DFT results

Compound; Symmetry; Case; Functional; Remark; top zone-centre optical mode [cm⁻¹]; experiment
SrPbNb2O8; C2/m; -; DFT (PBEsol); without LO-TO splitting; 888; -
Ti3TaIn2; P4/mmm; pressure: 10 GPa; hybrid DFT (HSE06); without LO-TO splitting; 280; -
AgTeO; P1; -1% (001) biaxial strain; DFT (PBEsol); without LO-TO splitting; 613; -
CsInBr2; R-3m; +2.25% (0001) biaxial strain; DFT (r2SCAN); without LO-TO splitting; 83; -
InAl3N4; P3m1; +3% [0001] uniaxial strain; DFT (PBEsol); without LO-TO splitting; 781; -
MnRh; Pm-3m; -; hybrid DFT (HSE06); without LO-TO splitting; 218; -
LaCoP; I41md; -; hybrid DFT (HSE06); "doubtful: a missing or small moment may come from starting with too little spin, or none; without LO-TO splitting"; 307; -
In4N3P; Pm; -; DFT (PBEsol); without LO-TO splitting; 534; -
WNiCuAl; F-43m; -; DFT (PBEsol); without LO-TO splitting; 293; -
ZrGeO4; Cmmm; +3% biaxial strain parallel to (001), zero out-of-plane strain; GAM; without LO-TO splitting; 677; unstrained ZrGeO4 (I41/a): highest zone-centre phonon = 802 cm⁻¹ (powder, Raman spectroscopy)
VZrCN; R-3m; -; DFT (PBEsol); without LO-TO splitting; 645; -
ScPd2Sb; I4/mmm; -; DFT (PBEsol); without LO-TO splitting; 222; -
Hf2ZrTaN4; Pmm2; -; DFT (PBEsol); without LO-TO splitting; 668; -
Li2TlAlSe4; I-4; -3% biaxial strain in the (001) plane; DFT (r2SCAN); without LO-TO splitting; 390; -
InAl2Sb3; I-4m2; -; DFT (PBEsol); without LO-TO splitting; 322; -
wurtzite GaAs; -; -1% (11-20) biaxial strain; DFT (PBEsol); without LO-TO splitting; 269; GaAs (P63mc): highest zone-centre phonon = 267 cm⁻¹ (nanostructure, Raman scattering at room temperature)